Simulation summary

r²SCAN run on orthorhombic NpOsB₄ in Cmmm, no. 65 finished: density = 12.63 g/cm³, energy above competing phases = -38 meV/atom, cohesive energy = 6.76 eV/atom, states at Fermi level = 0.42 per eV per atom
r2SCAN, with faces that a learned potential relaxed and DFT didn't run on trigonal KYCu₂P₂ in P-3m1, no. 164, face: (0 0 1) finished: formation energy of a 5 nm particle, from slabs that a learned potential relaxed and DFT didn't = -0.724 eV per atom
GGA-PBEsol run on Mo2SbS2 in P21/m finished: mean surface energy of the equilibrium shape = 0.78 J/m², share of the equilibrium shape on its main form of face = 48 %, flatness of the equilibrium shape = 1.85, elongation of the equilibrium shape = 1.2, sphericity of the equilibrium shape = 0.81, formation energy of a 5 nm particle = -0.483 eV per atom
r²SCAN run on AcTh3N5 in P3m1 finished: volume = 19 Å³/atom
r²SCAN run on monoclinic Zr₃Sn₈O₂₂ in P2₁, no. 4 finished: net magnetic moment = 0.0 μB/atom
r2SCAN+rVV10 run on cubic KAcTe₂ in Fm-3m, no. 225 finished: density = 6.39 g/cm³, energy above competing phases = 161 meV/atom, cohesive energy = 4.04 eV/atom
r2SCAN+U run on orthorhombic CaFeO₃ (calcium ferrate(IV)) in Imma, no. 74 finished: largest atomic moment = 3.48 μB, magnetisation = 0.87 T, size of the spin polarisation at Fermi level = 100 %, lead of parallel spins over the best other order = 18 meV per magnetic atom; vs experiment: CaFeO3 (Pnma): ordered moment 3.5 μB (for Fe, the larger of two Fe moments, in a spiral model, at 15 K, by neutron diffraction, on a powder)
PBE run on anion-first MgCdSeTe/In₂AsSb interface with In₂AsSb under +0% strain (remark: positive if it keeps its carrier in the second material) finished: valence band offset = 0.617 eV, conduction band offset = 1.11 eV